At the PBE level, ordered Sn0.5Si0.5O2 (C2/m) shows a calculated energy gap of 2.2 eV. According to PBEsol, ordered BeSe0.25Te0.75 (P-4m2) has a frequency of the lowest Γ-point optical mode (negative values denote imaginary frequencies) of 75.86 cm-1, an average ε∞ of 7.261 and a directionally averaged long-wavelength refractive index of 2.695. At the r²SCAN+rVV10 level, hexagonal mercury oxide shows a mean atomic volume of 16 A^3/atom. Measurements on HgO (Imm2) find a volume of 16.13 Å³/atom (diffraction). At the SevenNet-l3i5 (machine-learned potential) level, Ta2Nb2CrN5 (C2/m) shows a formation energy of -0.8 eV atom⁻¹. According to rSCAN, Ti3Mo3Si5 (Cm) has a density of electronic states g(E) within roughly 0.4 eV on either side of the Fermi level of 0.605 states/eV per atom. At the vdW-DF-C09 level, ZrWMo (Imma) (biaxially strained by +1% in the (001) plane, cell otherwise fixed) shows a density of electronic states g(E) within roughly 0.2 eV on either side of the Fermi level of 0.513 states/eV per atom, a strain-induced change in total energy of 5.453 meV atom⁻¹ and a mean in-plane normal stress in the tension-positive convention of 4.589 GPa. At the LDA (VWN) level, CdI2-type platinum(IV) selenide shows a density of electronic states g(E) within roughly 0.2 eV on either side of the Fermi level of 0.255 states/eV per atom and an average electron speed at the Fermi level of 4.804 10⁵ m/s. According to RPBE, LiLaTi2O6 (I-42m) (at 4.5 GPa) (remark: doubtful) has a mh* (harmonic average over directions) of 2.435 m_0. At the PET-OMat-S (machine-learned potential) level, K2PbSnCl6 (P4/mmm) shows a frequency of the lowest Γ-point optical mode (negative values denote imaginary frequencies) of -62.97 cm-1. At the WC level, PtCu (P3m1) (ε_biax = +2.25% in the (0001) plane) shows a density of electronic states g(E) within roughly 0.2 eV on either side of the Fermi level of 0.622 states/eV per atom. At the PBE level, EuAgBi (P63/mmc) (+3% biaxial strain in the (0001) plane, other dimensions held) shows a net magnetization of 2.3 μB per atom. According to PET-OMat-S (machine-learned potential), purple gold (Fm-3m) (in the unit cell of AuIn2) has an elastic constant C11 of -2.53 GPa, an elastic constant C12 of -10.75 GPa and an elastic constant C44 of 13.68 GPa. According to PBEsol, orthorhombic perovskite barium titanium oxide (ε_biax = +1% in the (100) plane) has a static dielectric constant ε0 of 97. Measurements on unstrained BaTiO3 (orthorhombic, Amm2) find a static permittivity of 800 (213 to 268 K, approximate, below 1e8 Hz). At the PET-OMat-S (machine-learned potential) level, Ti4Pt3NiGe4 (R3m) (ε_biax = +1.5% in the (0001) plane) shows a mean atomic volume of 18 A^3/atom. According to PBE, layered perovskite Sr2VO4 has a mean atomic volume of 13 A^3/atom. Experimentally, Sr2VO4 (I4/mmm) has a volume of 13.22 Å³/atom (diffraction). According to PBEsol, Cr2O3 (R-3c) (-3% biaxial strain in the (0001) plane, other dimensions held) has a mean NN distance of 1.900 angstrom, a shortest Cr nearest-neighbour distance of 1.900 angstrom and a longest Cr–neighbour distance in the first coordination sphere of 1.972 angstrom. At the revPBE level, a 2D sheet of CuGaSeTe shows a density of electronic states g(E) within roughly 0.2 eV on either side of the Fermi level of 0.587 states/eV per atom. At the PBEsol level, platinum monobismuthide (P6_3/mmc) (in the unit cell of PtSn) shows a ρλ perpendicular to the c-axis of 8.723 10⁻¹⁶ Ω m² and a ρ × λ parallel to the c axis of 11.28 10⁻¹⁶ Ω m². According to PBEsol, TiNiGeSi (Pm) (ε_biax = +0.8% in the (001) plane) has a longest Ti–neighbour distance in the first coordination sphere of 3.292 angstrom and a lattice strain perpendicular to the (001) planes of -0.763 %. According to r²SCAN+D3(BJ), LiCdAuSn (F-43m) has a density of electronic states g(E) within roughly 0.2 eV on either side of the Fermi level of 0.216 states/eV per atom. According to PBE+U, KBaMnO3 (Cmce) has a net magnetization of 0.7 μB per atom. At the PBE level, LaBi2FeO6 (R3) (remark: doubtful) shows a CBM effective mass of 3.70 m_0. At the optB88-vdW level, NbMoSe2Te2 (P-6m2) shows a formation energy of -0.5 eV atom⁻¹. According to PBEsol, Ba3ZrTi2O9 (Cmm2) (at 10 GPa) (remark: doubtful) has a mh* (harmonic average over directions) of 1.101 m_0.